compound; symmetry; case; functional; V/N [Å3/atom]; expt.
Ni₇PdGe₄Si₄; Pm; uniaxially strained by +1.6% along [001]; r2SCAN; 13.1; -
Cs; Fm-3m; -; PBEsol; 109.6; Cs (Im-3m): volume = 110.45 Å³/atom (5 K, diffraction)
ordered Cd₀.₆Hg₀.₄Te; R3m; (100)-plane biaxial strain: +1%; Stillinger-Weber (force field); 34.3; -
ordered Cd₀.₅Hg₀.₅Te; P3m1; external pressure of 1.5 GPa; PBEsol; 33.1; -